Computed values

At the r2SCAN meta-GGA level, tetragonal Co2 Ge2 K1 (space group I4/mmm, tetragonal) shows a bulk modulus of 17 GPa. At the r2SCAN meta-GGA level, FeSi-type manganese silicide shows a bulk modulus of 189 GPa. Experiment gives MnSi (P213) a bulk modulus of 167 GPa (X-ray diffraction in a diamond anvil cell). At the DFT (PBEsol) level, tetragonal C1 Cr2 Si2 Y1 (space group P4/mmm, tetragonal) shows a bulk modulus of 173 GPa. According to r2SCAN+U, cubic Mo2 O4 Zn1 (space group Fd-3m, cubic) has a bulk modulus of 169 GPa. At the r2SCAN meta-GGA level, tetragonal Cu3 Ga3 S8 Zn2 (space group P-4, tetragonal) shows a bulk modulus of 84 GPa. According to r2SCAN+rVV10, hexagonal Ag1 Mo1 S1 Sb1 (space group P63mc, hexagonal) has a bulk modulus of 92 GPa. At the DFT (PBEsol) level, monoclinic Ca1 Mn1 N2 (space group P21/c, monoclinic) shows a bulk modulus of 107 GPa. According to r2SCAN+U, orthorhombic Al1 B1 O4 V1 (space group Pnma, orthorhombic) has a bulk modulus of 185 GPa. At the r2SCAN+U level, monoclinic lithium iron(III) diphosphate (space group P21, monoclinic) shows a bulk modulus of 68 GPa. At the r2SCAN+U level, monoclinic Ga1 O4 V2 (space group Cm, monoclinic) shows a bulk modulus of 207 GPa. At the r2SCAN meta-GGA level, monoclinic C3 Mo2 Ti2 (space group C2/m, monoclinic) shows a bulk modulus of 238 GPa. According to r2SCAN+U+rVV10, rhombohedral Fe10 Ni2 O21 Se2 (space group R-3c, rhombohedral) has a bulk modulus of 153 GPa. At the r2SCAN meta-GGA level, rhombohedral K8 O48 Ru8 Sr8 Ti5 Zr3 (space group R3m, rhombohedral) shows a bulk modulus of 168 GPa. According to r2SCAN meta-GGA, monoclinic Fe2 Li1 Nb1 P2 (space group P21/m, monoclinic) has a bulk modulus of 115 GPa. According to r2SCAN meta-GGA, orthorhombic Ge3 Lu1 Sc2 V3 (space group Immm, orthorhombic) has a bulk modulus of 96 GPa. At the r2SCAN meta-GGA level, cubic B6 Mn22 Sn1 (space group Fm-3m, cubic) shows a bulk modulus of 111 GPa. At the r2SCAN meta-GGA level, monoclinic Co5 In11 Ni2 (space group C2, monoclinic) shows a bulk modulus of 90 GPa. At the r2SCAN meta-GGA level, rhombohedral sodium iodate (space group R3c, rhombohedral) shows a bulk modulus of 37 GPa. According to r2SCAN meta-GGA, tetragonal Co5 Mn2 Sn1 (space group P4/mmm, tetragonal) has a bulk modulus of 179 GPa. At the r2SCAN meta-GGA level, orthorhombic dimagnesium silicate (space group Cmc21, orthorhombic) shows a bulk modulus of 190 GPa. When Mg2SiO4 (forsterite, Pnma) is measured, the bulk modulus is 128 GPa (ultrasonic). At the r2SCAN meta-GGA level, LuZrMnB6 (space group Pbam) shows a bulk modulus of 236 GPa. At the r2SCAN+U level, triclinic Mo5 Na3 O24 Ru3 (space group P1, triclinic) shows a bulk modulus of 98 GPa. At the r2SCAN meta-GGA level, cubic Be1 Cu2 O4 (space group Fd-3m, cubic) shows a bulk modulus of 205 GPa. At the r2SCAN meta-GGA level, orthorhombic As3 Ba1 Ge4 Mn2 (space group Amm2, orthorhombic) shows a bulk modulus of 52 GPa.